{"formula": "HfNb2N", "sg": "P4/nmm", "xc": "HSE06 hybrid DFT", "remark": "without LO-TO splitting", "highest optical phonon frequency at Γ [1/cm]": 564}
{"formula": "Hf4CuGeC2", "sg": "P-6m2", "xc": "PET-OMAD-S (machine-learned potential)", "remark": "without LO-TO splitting", "highest optical phonon frequency at Γ [1/cm]": 584}
{"formula": "HgScAu2Si2", "sg": "P-6m2", "case": "(0001)-plane biaxial strain: +4.5%, cell clamped out of plane", "xc": "PET-OMAD-S (machine-learned potential)", "remark": "without LO-TO splitting", "highest optical phonon frequency at Γ [1/cm]": 259}
{"formula": "lucabindiite (KAs4O6Cl)", "xc": "DFT (PBEsol)", "remark": "without LO-TO splitting", "highest optical phonon frequency at Γ [1/cm]": 795}
{"formula": "2H-TaS2", "sg": "P63/mmc", "case": "+3% uniaxial strain along [11-20]", "xc": "HSE06+D3(BJ)", "remark": "without LO-TO splitting", "highest optical phonon frequency at Γ [1/cm]": 421, "measured": "unstrained TaS2 (2H, P63/mmc): highest zone-centre phonon 400 cm⁻¹ (Raman spectroscopy)"}
{"formula": "SrScRu2Ge2", "sg": "P4mm", "xc": "DFT (PBEsol)", "remark": "without LO-TO splitting", "highest optical phonon frequency at Γ [1/cm]": 267}
{"formula": "TlSbTeO6", "sg": "P312", "case": "(0001) plane strained biaxially by +2%", "xc": "DFT (PBEsol)", "remark": "without LO-TO splitting", "highest optical phonon frequency at Γ [1/cm]": 627}
{"formula": "Cu2SnS3", "sg": "Imm2", "case": "(001) plane strained biaxially by +2%", "xc": "DFT (PBEsol)", "remark": "without LO-TO splitting", "highest optical phonon frequency at Γ [1/cm]": 333}
{"formula": "chalcopyrite AuInTe2", "xc": "PET-OMat-S (machine-learned potential)", "remark": "without LO-TO splitting", "highest optical phonon frequency at Γ [1/cm]": 150}
{"formula": "CsCl-type CoAl", "case": "+4.5% [001]/[110] shear strain", "xc": "HSE06 hybrid DFT", "remark": "without LO-TO splitting", "highest optical phonon frequency at Γ [1/cm]": 376}
{"formula": "Zr2AgAl", "sg": "P4/mmm", "case": "+1.5% uniaxial strain along [110], other dimensions held", "xc": "HSE06 hybrid DFT", "remark": "without LO-TO splitting", "highest optical phonon frequency at Γ [1/cm]": 292}
{"formula": "Mg4GaNbO8", "sg": "F-43m", "xc": "DFT (PBEsol)", "remark": "without LO-TO splitting", "highest optical phonon frequency at Γ [1/cm]": 821}
{"formula": "Cd4SSe3", "sg": "Pm", "xc": "DFT (PBEsol)", "remark": "without LO-TO splitting", "highest optical phonon frequency at Γ [1/cm]": 264}
{"formula": "Tl3TeBr", "sg": "C2/m", "xc": "SevenNet-l3i5 (machine-learned potential)", "remark": "without LO-TO splitting", "highest optical phonon frequency at Γ [1/cm]": 96}
{"formula": "Ba2ZrPtO6", "sg": "Fm-3m", "xc": "PET-OMAD-S (machine-learned potential)", "remark": "without LO-TO splitting", "highest optical phonon frequency at Γ [1/cm]": 756}
{"formula": "Ni2B", "sg": "I4/mcm", "case": "-2.4% uniaxial strain along [001]", "xc": "HISS", "remark": "without LO-TO splitting", "highest optical phonon frequency at Γ [1/cm]": 468}
{"formula": "Ti2NbPt", "sg": "Fm-3m", "xc": "DFT (PBEsol)", "remark": "without LO-TO splitting", "highest optical phonon frequency at Γ [1/cm]": 253}
{"formula": "Al5PAs4", "sg": "I-4m2", "xc": "GFN1-xTB (tight binding)", "remark": "without LO-TO splitting", "highest optical phonon frequency at Γ [1/cm]": 411}
{"formula": "Sn2GeSe3", "sg": "P3m1", "case": "(11-20) plane strained biaxially by +1.6%", "xc": "SOGGA11", "remark": "doubtful: differences from other cells or methods may come from unequal k-meshes, smearings or other settings; without LO-TO splitting", "highest optical phonon frequency at Γ [1/cm]": 180}
{"formula": "AgNaSn2Cl6", "sg": "R3", "xc": "WC", "remark": "without LO-TO splitting", "highest optical phonon frequency at Γ [1/cm]": 235}
{"formula": "PbHgSe2", "sg": "P3m1", "xc": "optB88-vdW", "remark": "without LO-TO splitting", "highest optical phonon frequency at Γ [1/cm]": 186}
{"formula": "Y2PtAu", "sg": "P4/mmm", "xc": "PET-OMat-S (machine-learned potential)", "remark": "without LO-TO splitting", "highest optical phonon frequency at Γ [1/cm]": 180}
{"formula": "PbBrI", "sg": "R-3m", "case": "P = 2 GPa", "xc": "DFT-LDA", "remark": "without LO-TO splitting", "highest optical phonon frequency at Γ [1/cm]": 150}
{"formula": "W5Mo3", "sg": "P-4m2", "xc": "DFT (PBEsol)", "remark": "without LO-TO splitting", "highest optical phonon frequency at Γ [1/cm]": 275}